Simulation summary

Calculations on orthorhombic LiCa₅Ag₅Sn (Imm2) with hybrid DFT (HSE06) yield a density of electronic states g(E) within roughly 0.4 eV on either side of the Fermi level of 0.438 states/eV per atom.

Calculations on orthorhombic Li₂HgGeS₂Se₂ (Fmm2) (-1% biaxial strain in the (001) plane) with hybrid DFT (HSE06) yield a unit cell dimension a of 7.874 angstrom, a b-axis lattice constant of 8.043 angstrom, a unit-cell parameter c of 11.49 angstrom, a volumetric mass density of 4.646 g/cm³, a mean nearest-neighbour distance of 2.352 angstrom and a shortest S nearest-neighbour distance of 2.229 angstrom.

With DFT (LDA), we obtain for orthorhombic Cs₂PdS₂ (Cmc2₁) (-3.6% biaxial strain in the (100) plane) a calculated direct gap Eg,dir of 1.272 eV.

With DFT (PBEsol), we obtain for cubic Be₄FeSn (F-43m) an E_form of -0.03 eV/atom.

With LDA (VWN), we obtain for tetragonal Mn₅Co₃PtNi (P4mm) a magnetic moment per atom of 2.11 μB per atom.

With RS-DDH+SOC, we obtain for triclinic C₄H₆O₂S₂ (P-1) a calculated direct gap Eg,dir of 5.192 eV.

With r2SCAN+rVV10, we obtain for trigonal Sn₂TaSe₄Te₂ (P3m1) a volumetric mass density of 6.745 g/cm³, a mean nearest-neighbour distance of 2.777 angstrom, a unit cell dimension a of 3.745 angstrom, a unit-cell parameter c of 20.06 angstrom and an average of the 6 shortest interatomic distances from the Ta site of 2.812 angstrom.

With HSE06+D3(BJ), we obtain for C6H2F4 (P21/c) (at 8 GPa) a lowest optical-branch frequency at the BZ center (negative for an imaginary mode) of 66.59 cm^-1.

Calculations on tetragonal MnGe₂SeTe₂ (I4/mmm) with DFT (PBEsol) (remark: not the ground state) yield a volume per atom of 23.6 Å³/atom.

Calculations on tetragonal ErTiSi (P4/nmm) (+2.4% biaxial strain in the (110) plane) with HSEsol yield a spin polarisation near the Fermi level of 48.88 % and a max. atomic spin moment ms of 3.114 μ_B. Experiment gives unstrained ErTiSi (P4/nmm) an ordered moment of 8.4 μB (for Er, 2 K, neutron powder diffraction).

With DFT (r2SCAN), we obtain for tetragonal Cs₂RbVOF₅ (I4mm) a max. atomic spin moment ms of 1.039 μ_B.

With DFT (r2SCAN), we obtain for monoclinic Zr₄Fe₂Pt₂SbAs₃ (C2) (-4.5% biaxial strain in the (100) plane) a calculated direct gap Eg,dir of 1.520 eV.

With DFT (PBEsol), we obtain for AuIF6 (R-3) an E_form of -1.25 eV/atom.

Calculations on orthorhombic SnFI (Pnma) with rVV10 yield a calculated direct gap Eg,dir of 2.308 eV.

With SevenNet-0 (machine-learned potential), we obtain for trigonal Pb₅SnSe₆ (P-3m1) (+2% biaxial strain in the (11-20) plane) a strain energy Es of 4.826 meV atom⁻¹ and a mean in-plane normal stress in the tension-positive convention of 1.265 GPa.

Calculations on orthorhombic MnPd₂ (Fmmm) with DFT (PBEsol) yield a calculated bandgap of 0.00 eV.

With r2SCAN+D3(BJ), we obtain for monoclinic GaBr₂I (C2/m) (at 4 GPa) a volume per atom of 30.1 Å³/atom.

With DFT (r2SCAN), we obtain for fluorite-type AuIn₂ (remark: doubtful: the k-mesh, or the interpolation on it, may be too coarse) a density of electronic states g(E) within roughly 0.2 eV on either side of the Fermi level of 0.330 states/eV per atom and a mean Fermi speed of 12.17 10⁵ m/s.

With MACE-MPA-0 (machine-learned potential), we obtain for orthorhombic In₅GaP₅Sb (Pmm2) a volume per atom of 27.1 Å³/atom.

With hybrid DFT (HSE06), we obtain for rhombohedral Pb₃NiO₄ (R-3c) a calculated bandgap of 2.25 eV.

Calculations on rhombohedral Rb₃SbSeTe₃ (R3m) with DFT (PBEsol) yield a volume per atom of 39.8 Å³/atom.

With DFT (PBEsol), we obtain for rhombohedral Ba₂Pd₆GeAs (R-3m) an E_form of -0.63 eV/atom.

Calculations on hexagonal CdAg₃ (P6₃/mmc) (+1.5% biaxial strain in the (0001) plane, other dimensions held) with DFT (r2SCAN) yield a calculated bandgap of 0.00 eV.

Calculations on tetragonal Li₂CuBiS₄ (I-42m) with PBEsol+D3(BJ) yield a calculated bandgap of 0.00 eV.

Calculations on rhombohedral LuRhH₆ (R-3m) with DFT (r2SCAN) yield an E_form of -0.40 eV/atom.

With hybrid DFT (HSE06), we obtain for trigonal Cs₂PuCl₆ (P-3m1) a volume per atom of 34.4 Å³/atom. Experiment gives Cs2PuCl6 (P-3m1) a volume of 32.26 Å³/atom (diffraction).

Calculations on monoclinic GdC₂ (C2/c) with hybrid DFT (HSE06) yield a calculated bandgap of 0.00 eV.

Calculations on monoclinic Ba₃Zn₂Pb₂Si₂ (Cm) with hybrid DFT (HSE06) yield a volume per atom of 30.6 Å³/atom.

Calculations on monoclinic MnAu₃Ga (P2₁/m) (spins ferromagnetic) with DFT (r2SCAN) yield a magnetic moment per atom of 0.85 μB per atom.

Calculations on LiZnIn (C2/m) with DFT (PBEsol) yield an average of the 16 shortest interatomic distances from the Li site of 3.225 angstrom.

Calculations on monoclinic NbPtS₂Se₂ (Pm) (at 3 GPa) with rev-vdW-DF2 yield a calculated bandgap of 0.00 eV.

Calculations on tetragonal ZrNi₂Sb₂ (I4/mmm) with hybrid DFT (HSE06) yield a density of electronic states g(E) within roughly 0.2 eV on either side of the Fermi level of 0.359 states/eV per atom.